Relaxed structures from a DFT study of 2H-MoTe2 (P63/mmc) with O on 6.25% of the Te sites (1.6×10²¹ cm⁻³); bulk layered crystal, periodic array of neutral dopants, at the undoped r2SCAN+rVV10 lattice

They can include metastable forms, forms that only their symmetry keeps from distorting, and reference structures, such as a clean host or a free molecule. Many lattices were held, and may come from another functional.

A doped cell (Mo8Te15O), relaxed in r2SCAN+rVV10 on the undoped crystal's lattice:
{"group": "P3m1", "cell": {"a": 7.084, "c": 14.181}, "sites": [["Mo", "1a", 0, 0, 0.2508], ["Mo", "1c", "2/3", "1/3", 0.7473], ["Mo", "3d", 0.151, 0.3019, 0.7496], ["Mo", "3d", 0.5002, 0.0004, 0.2523], ["O", "1a", 0, 0, 0.6821], ["Te", "1a", 0, 0, 0.8918], ["Te", "1c", "2/3", "1/3", 0.1251], ["Te", "1c", "2/3", "1/3", 0.3791], ["Te", "3d", 0.0023, 0.5012, 0.6224], ["Te", "3d", 0.0054, 0.5027, 0.871], ["Te", "3d", 0.1658, 0.3316, 0.3785], ["Te", "3d", 0.1675, 0.3349, 0.1253]]}
